DFT results

Formula; Symmetry; System; Functional; Result; experiment
Pb2LaTaO6; C2/m, #12; -; hybrid DFT (HSE06); calculated minimum direct band gap 3.151 eV; -
Y3GaO6; Cmc21, #36; -0.5% uniaxial strain parallel to [001]; DFT (PBEsol); calculated energy gap 3.7 eV; unstrained Y3GaO6 (Cmc21): band gap = 5.49 eV (powder, UV-visible absorption)